| Compound | Space group | Case | experimental value | Theory | Remark | Result |
|---|---|---|---|---|---|---|
| rock-salt TiN | Fm3̄m | -2.4% uniaxial strain along [111] | - | SevenNet-0 (machine-learned potential) | - | lowest zone-centre optic mode frequency (negative when imaginary) 480.5 cm^-1 |
| TeI2 | P42/mnm | - | - | r²SCAN+D4 | - | calculated band gap 0.93 eV |
| WSSe | P6̄m2 | P-6m2 order with 30% unlike pairs | - | PET-OMAD-S+D3(BJ) (machine-learned potential) | - | energy relative to the P63mc ordering 7.439 meV per atom |
| Pt₃Cu₆TaTi₂ | Pmm2 | - | - | PET-OMat-S (machine-learned potential) | - | ΔHf -0.18 eV per atom |
| ZnHgCd₃Se₅ | Cc | - | - | DFT-LDA | doubtful: it includes the strain energy of another functional's geometry | E_rel (reference: Cm ordering, 33% unlike pairs) -3.102 meV per atom |
| PtIrW₂ | Pmm2 | -2.25% biaxial strain in the (100) plane, other dimensions held | - | optB88-vdW | - | calculated band gap 0.00 eV |
| In3SbAs2 | P3m1 | - | - | SevenNet-0 (machine-learned potential) | - | elastic stiffness coefficient c44 13.51 GPa; ν (Hill average) 0.346; empirical Vickers hardness estimate 2.029 GPa; longitudinal wave speed cL in a polycrystal 3.269 km/s; transverse wave speed cT in a polycrystalline solid 1.586 km/s; Debye temperature from elastic constants 167.3 K |
| MoSiC₂ | R3m | - | - | r²SCAN | - | atomic volume 11.6 Å³ per atom |
| MnS₂ | Pnma | - | MnS2 (Pa-3): band gap 2.0 eV (approximate value quoted from Zhou et al.) | DFT-LDA | - | calculated band gap 0.00 eV |
| CO₂ | C222₁ | - | - | GGA-PBEsol | - | average electron effective mass 1.75 m0 |
| NiC₆ | P6/mmm | - | - | DFT-LDA | - | D(E) averaged from about 0.2 eV below to about 0.2 eV above EF 0.061 states/eV per atom |
| GaAu₂ | P6₃/mmc | - | - | SCAN | - | D(E) averaged from about 0.2 eV below to about 0.2 eV above EF 0.294 states/eV per atom |
| Ga₃B₃N₄As₂ | P3m1 | - | - | optB88-vdW | - | calculated band gap 0.00 eV |
| NiRuSi₂ | P2₁ | - | - | GGA-PBEsol | - | shortest bond length from Ni to its first coordination sphere 2.354 Å; maximum distance from Ni to its first-shell neighbors 2.881 Å |
| SnTaS₂Se₂ | - | nanosheet, +1.6% biaxial strain in its plane | - | DFT-LDA | doubtful | work function 5.51 eV |
| CsRbSn2Br6 | P4/mmm | - | - | PET-OMat-S (machine-learned potential) | - | atomic volume 40.8 Å³ per atom |
| pyrochlore Lu₂Ge₂O₇ | Fd3̄m | - | Lu2Ge2O7 (P41212): volume 12.43 Å³/atom (diffraction) | MACE-MPA-0 (machine-learned potential) | - | atomic volume 11.0 Å³ per atom |
| TaW3S7Se | P3m1 | +3% biaxial strain in the (0001) plane | - | PBE+D3(BJ) | - | strain perpendicular to the (0001) plane -0.861 % |
| TiO₂ | P6₂22 | +1.5% shear strain between [1-100] and [11-20] | unstrained TiO2 (anatase, I41/amd): smallest direct gap 3.98 eV (experiment quoted from earlier work) | GFN1-xTB (tight binding) | - | calculated minimum direct band gap 3.195 eV |
| Si5C4Ge | R3m | - | - | PET-OMat-S (machine-learned potential) | - | lowest zone-centre optic mode frequency (negative when imaginary) 41.41 cm^-1 |
| Sn₂Ni₂La | I4/mmm | - | - | r²SCAN | - | ΔHf -0.54 eV per atom |
| Li₂Ba | P6/mmm | - | - | PET-OMat-S (machine-learned potential) | - | elastic stiffness coefficient c44 8.64 GPa; ν (Hill average) 0.302; longitudinal wave speed cL in a polycrystal 2.599 km/s; transverse wave speed cT in a polycrystalline solid 1.385 km/s; Debye temperature from elastic constants 137.6 K |
| TiZrHf₂O₈ | Pm | +4.5% biaxial strain in the (010) plane | - | SevenNet-0+D3(BJ) (machine-learned potential) | - | E_strain 36.25 meV per atom; mean in-plane stress (negative in compression) 10.31 GPa |
| CdMgTe₂ | Cm | - | - | GGA-PBEsol | - | atomic volume 33.8 Å³ per atom |